Within vdW-DF-cx, Al2TaC2 [C2/m] (C2/m order) (remark: doubtful: it includes the strain energy of another functional's geometry) is found to have an energy relative to the C2/c ordering of 3.716 meV/atom.
As measured, CaO6I2 (P21/c) has a volume of 15.66 Å³/atom (diffraction). CaO₆I₂ [C2/c] was studied in MACE-MPA-0 (machine-learned potential), where its volume per atom equals 16.7 Å^3/atom.
Within HSE06, AlInCr2O8 [P-3m1] (remark: doubtful) is found to have an electron effective mass of 1.50 mₑ.
Within r²SCAN-L, Ti₄Fe [I4/m] is found to have a theoretical VBM–CBM gap of 0.00 eV.
Within AM05, In2VAsO8 [I-4] is found to have a volume per atom of 11.0 Å^3/atom.
ordered Cs₁.₅K₀.₅AgP [Pm] was studied in r2SCAN, where its theoretical VBM–CBM gap equals 1.25 eV.
C₃H₆O [P2₁/c] was studied in LDA, where its hole effective mass (harmonic mean over directions) equals 5.423 mₑ.
Fe₃CoPtNi₇ [Pmm2] was studied in HSE06, where its theoretical VBM–CBM gap equals 0.00 eV.
CuZnGa₂ [Cmcm] (-2% (010) biaxial strain) was studied in r2SCAN, where its volume per atom equals 14.9 Å^3/atom.
orthorhombic CaZrO3 [Pnma] was studied in HSE06, where its theoretical VBM–CBM gap equals 5.68 eV.
As₃NbO₇ [C222₁] was studied in PBEsol, where its theoretical smallest direct gap equals 0.526 eV.
Ni6PtPd [Fm-3m] was studied in r2SCAN, where its volume per atom equals 11.9 Å^3/atom.
Ba₂Ag₂Zn₄GaPb [C2] (-2.4% [010] uniaxial strain, lateral dimensions fixed) was studied in WC, where its theoretical VBM–CBM gap equals 0.00 eV.
Eu₃Pt₄Al₄ [Cmcm] was studied in PBE+U, where its maximum spin magnetic moment on a single atom equals 6.750 Bohr magnetons.
FeCo₃Zn₄ [P4/mmm] (-1.5% (001) biaxial strain) was studied in r2SCAN, where its theoretical VBM–CBM gap equals 0.00 eV.
NaAg₃HfTe₄ [P4̄3m] (uniaxial strain ε = +0.8% along [001]) was studied in LDA, where its electron effective mass equals 0.41 mₑ.
Zr₄O₂SbS [P6̄m2] (constrained to the Zr₄C₂SbS lattice) was studied in TM, where its near-Fermi-level density of states (DOS, window half-width ≈ 0.2 eV) equals 0.700 states/eV per atom.
Within r²SCAN+D3(BJ)-ATM, C₉H₉ClN₂O₂ [P1̄] (+0.8% (001) biaxial strain) is found to have a hole effective mass (harmonic mean over directions) of 2.752 mₑ, a strain energy per atom of 0.061 meV/atom and an average in-plane normal stress (+ tensile, − compressive) of 0.112 GPa.
Within PBEsol, LiRa₂ReO₆ [Fm3̄m] is found to have an E_f of -2.37 eV/atom.
Experimentally, SnS (Pnma) has a formation enthalpy of -105 kJ/mol, or -0.544 eV/atom. Within HSE06, SnS [P6₃/mmc] (remark: doubtful: it includes the strain energy of another functional's geometry) is found to have an E_f of -0.24 eV/atom.
Cu₂CoGaSe₄ [Fmm2] (uud spin arrangement) was studied in LDA, where its net spin moment equals 0.08 μB/atom.
Within LDA+U, CsK₂MnO₄ [I4̄2m] is found to have a hole effective mass (harmonic mean over directions) of 2.285 mₑ and a maximum spin magnetic moment on a single atom of 1.880 Bohr magnetons.
IrCo₈ [I4/mmm] was studied in PBEsol, where its E_f equals 0.04 eV/atom.
LiBiO₃ [R3c] was studied in MACE-MPA-0 (machine-learned potential), where its G_Hill equals 50.31 GPa, its Hill-averaged Young's modulus equals 124.9 GPa, its c11 equals 143.3 GPa, its c12 equals 41.22 GPa, its c13 equals 50.01 GPa and its c33 equals 155.3 GPa.